Simulation summary

* Sc3SiSe2 (space group C2/c), (010) surface, 5.7 Å film: DFT (r2SCAN) average DOS within approximately ±0.2 eV of the Fermi level 0.551 states/eV per atom
* In8Al intermetallic, (100) thin film, about 10 Å thick: optB88-vdW average DOS within approximately ±0.2 eV of the Fermi level 0.462 states/eV per atom
* scandium manganese ruthenium silicide (ScMnRuSi2) (space group No. 119): DFT (PBEsol) average DOS within approximately ±0.2 eV of the Fermi level 0.410 states/eV per atom, spin polarisation near the Fermi level 13.17 %, G_VRH 70.50 GPa, Young's modulus (Voigt–Reuss–Hill average) 184.8 GPa, elastic stiffness coefficient c11 229.8 GPa, elastic stiffness coefficient c12 127.7 GPa
* AlB2 (aluminum diboride) (space group No. 191), (10-11) slab, 18.3 Å film: HISS average DOS within approximately ±0.2 eV of the Fermi level 0.072 states/eV per atom
* (11-20)-oriented Sc2SbSe surface (space group No. 187), 5.9 Å film: DFT (r2SCAN) average DOS within approximately ±0.2 eV of the Fermi level 0.515 states/eV per atom
* AgInSe2 (space group P3m1): DFT (r2SCAN) average DOS within approximately ±0.2 eV of the Fermi level 0.165 states/eV per atom
* strontium ruthenium silicide (SrRuSi3) (space group No. 107), (100) slab, 6.3 Å film: HSEsol average DOS within approximately ±0.2 eV of the Fermi level 0.345 states/eV per atom
* V4Mo intermetallic (space group No. 166): vdW-DF2 average DOS within approximately ±0.2 eV of the Fermi level 1.408 states/eV per atom
* TiPd2, (001) film, about 9 Å thick, with Au for the outermost Pd: optB88-vdW average DOS within approximately ±0.2 eV of the Fermi level 0.947 states/eV per atom
* molybdenum cobalt germanide (MoCoGe4) (space group No. 26), (110) slab, 9.5 Å film: r2SCAN+rVV10 average DOS within approximately ±0.2 eV of the Fermi level 0.472 states/eV per atom
* SrNbO3 (space group I4/mcm), (100) surface, 11.3 Å film: DFT (r2SCAN) average DOS within approximately ±0.2 eV of the Fermi level 0.358 states/eV per atom
* Y2CuAl3 intermetallic (space group No. 156): BEEF-vdW average DOS within approximately ±0.2 eV of the Fermi level 0.454 states/eV per atom
* titanium telluride (Ti3Te) (space group No. 221), (111) slab, 14.1 Å film: hybrid DFT (HSE06) average DOS within approximately ±0.2 eV of the Fermi level 0.818 states/eV per atom
* BaCuSn intermetallic (space group No. 12), (010) slab, 8.7 Å film: DFT (LDA) average DOS within approximately ±0.2 eV of the Fermi level 0.523 states/eV per atom
* ScIrCoIn intermetallic (space group No. 216): r2SCAN+rVV10 average DOS within approximately ±0.2 eV of the Fermi level 0.358 states/eV per atom, Fermi-surface average of vF 2.901 10⁵ m/s
* U2Pd2In intermetallic (space group No. 127): DFT (PBEsol) average DOS within approximately ±0.2 eV of the Fermi level 2.807 states/eV per atom, spin polarisation near the Fermi level 69.42 %, largest single-site spin moment (m_max) 1.971 Bohr magnetons; vs experimental value: ordered moment = 1.6 μB (for U, give or take 0.2, at 10 K, by neutron diffraction)